DFT results

At the HSE06 level, manganese silicon telluride (P-31c, #163) (at 6 GPa) (remark: not the ground state) shows a magnetization M of 1.06 μB per atom.
At the HSE12s level, ruthenium monoboride (P-6m2, #187) shows a theoretical band gap of 0.00 eV.
At the r2SCAN+D3(BJ) level, Hg3GeO4 (P1, #1) (+0.75% biaxial strain in the (100) plane) shows an energy relative to the unstrained structure of 0.428 meV atom⁻¹ and an avg. in-plane stress (+ = tension) of 0.738 GPa.
According to SevenNet-0+D3(BJ) (machine-learned potential), InGaB2As4 (P1) (+0.75% biaxial strain in the (001) plane) has an energy relative to the unstrained structure of 0.496 meV atom⁻¹ and an avg. in-plane stress (+ = tension) of 0.516 GPa.
At the HSE06 level, CsOsF6 (R-3m) (+1% uniaxial strain along [1-100], other dimensions held) shows a highest spin magnetic moment among all atomic sites of 2.354 μB, an energy relative to the unstrained structure of -0.122 meV atom⁻¹ and a longitudinal stress in uniaxial tension (+) or compression (−) of 0.238 GPa.
According to mTASK, Co6PdNi5 (Immm, #71) has a magnetization M of 1.34 μB per atom.
According to r2SCAN+D3(BJ), C6H14P4O4Te2 (P-1, #2) has a density of 2.164 g/cm³, a mean nearest-neighbor separation of 1.357 angstrom, a lattice parameter a of 5.921 angstrom, a lattice constant b of 7.592 angstrom, a c-axis lattice parameter of 10.07 angstrom and an average P-site bond length (2 nearest neighbors) of 1.414 angstrom.
At the r2SCAN level, BaHgIn (C2/m, #12) shows an average Hg-site bond length (4 nearest neighbors) of 3.111 angstrom.
According to HSE06, Ba2AgAu4Sb3 (P-4m2, #115) (+2.25% uniaxial strain along [110]) has a N(E) within ~0.2 eV of E_F of 0.228 states/eV per atom.
According to PBEsol, HfZrN2 (C2/m, #12) has a cell volume per atom of 11.6 A^3/atom.
According to PBEsol, SbAs3Te6 (P2_1/m, #11) (remark: doubtful: it relaxed to a cell whose proportions differ from the given one's by over 8%) has a hole effective mass (harmonic mean over directions) of 0.304 mₑ.
At the PBEsol level, Pd4In3 (R-3) (+2.25% uniaxial strain along [1-100]) shows a N(E) within ~0.4 eV of E_F of 0.373 states/eV per atom, an energy relative to the unstrained structure of 0.802 meV atom⁻¹ and a longitudinal stress in uniaxial tension (+) or compression (−) of 0.229 GPa.
At the HSE06 level, Rh5PtNi4 (P3m1, #156) (-1.2% uniaxial strain along [0001]) (remark: doubtful: the cells may be in different spin or electronic states, so their differences needn't come from the stated change) shows a N(E) within ~0.2 eV of E_F of 0.474 states/eV per atom, a spin polarization near E_F of 6.84 %, a highest spin magnetic moment among all atomic sites of 1.258 μB and an energy relative to the unstrained structure of 0.494 meV atom⁻¹.
According to LAK, V6MoFe (Pm-3, #200) (remark: doubtful: it includes the strain energy of another functional's geometry) has a total energy with respect to the P4/mmm structure of 78.13 meV atom⁻¹.
According to r2SCAN+SOC, Lu2AlSi2 (Immm) (remark: doubtful: it includes the strain energy of another functional's geometry) has a ΔH_f of -0.74 eV/atom.
According to optPBE-vdW, Ti4ZrTe10 (P-3m1, #164) has a cell volume per atom of 28.9 A^3/atom.
At the PBEsol level, PbMoF6 (P312, #149) shows a highest spin magnetic moment among all atomic sites of 1.647 μB.
Experimentally, CaSiO3 (P-1) at ambient pressure has a volume of 12.18 Å³/atom (diffraction). At the PBEsol level, cubic calcium metasilicate perovskite (Pm-3m, #221) (at 9 GPa) shows a cell volume per atom of 8.8 A^3/atom.
In experiments on SnSe (Fm-3m), the volume is 27.27 Å³/atom (diffraction). At the rev-vdW-DF2 level, α-SnSe (Pnma) shows a cell volume per atom of 27.4 A^3/atom.
At the r2SCAN level, fergusonite yttrium niobate shows a hole effective mass (harmonic mean over directions) of 1.823 mₑ, a Hill-averaged shear modulus G_H of 63.46 GPa, an aggregate Young's modulus Y (VRH) of 166.9 GPa, a Voigt-Reuss-Hill Poisson ratio ν_VRH of 0.315 and an aggregate compressional wave velocity V_P of 6.524 km/s.
At the MACE-MPA-0 (machine-learned potential) level, Y3O2 (R-3m, #166) (on the lattice of Y3N2) shows a compression modulus of 61 GPa.
At the r2SCAN level, RuSi (Fm-3m) (remark: doubtful) shows a mean Fermi speed of 3.726 10⁵ m/s.
According to MACE-MPA-0 (machine-learned potential), BaZnS2O8 (P-3, #147) has a Hill-averaged shear modulus G_H of 25.68 GPa, an aggregate Young's modulus Y (VRH) of 63.04 GPa, a C11 of 77.51 GPa, a C12 of 10.45 GPa, a C13 of 25.03 GPa and a C33 of 71.14 GPa.
According to vdW-DF-C09, Ge2Sn2TeSSe2 (Cm) (at 0.5 GPa) has a theoretical lowest direct bandgap of 0.492 eV.
According to r2SCAN, LaCu2BiO2S2 (Cmm2) has a ΔH_f of -1.56 eV/atom.
At the PBEsol level, TaMoSi3C5 (P3m1) shows a cell volume per atom of 11.5 A^3/atom.
At the AM05 level, Sc2In (I4/mmm, #139) (remark: doubtful: it includes the strain energy of another functional's geometry) shows a ΔH_f of -0.34 eV/atom.
At the PBEsol level, Mg2Hg3Zn2Se7 (R3m, #160) shows a ΔH_f of -0.60 eV/atom.
According to HSE06, PtAu2AgIn2 (R3m, #160) has a cell volume per atom of 21.4 A^3/atom.
At the r2SCAN level, HfGe (Pnma, #62) (on the lattice of HfSi) shows a N(E) within ~0.4 eV of E_F of 0.228 states/eV per atom, a Hill-averaged shear modulus G_H of 94.36 GPa, an aggregate Young's modulus Y (VRH) of 242.1 GPa, a Voigt-Reuss-Hill Poisson ratio ν_VRH of 0.283, an aggregate compressional wave velocity V_P of 5.030 km/s and a v_t (polycrystal) of 2.767 km/s.
According to PBEsol, ScAg5 (C2/m, #12) has a cell volume per atom of 17.3 A^3/atom.
According to AM05, Si2GeC3 (Cm, #8) (remark: doubtful: it includes the strain energy of another functional's geometry) has a relative energy taking the Cm atomic ordering with 50% unlike-species pairs as zero of 13.57 meV atom⁻¹.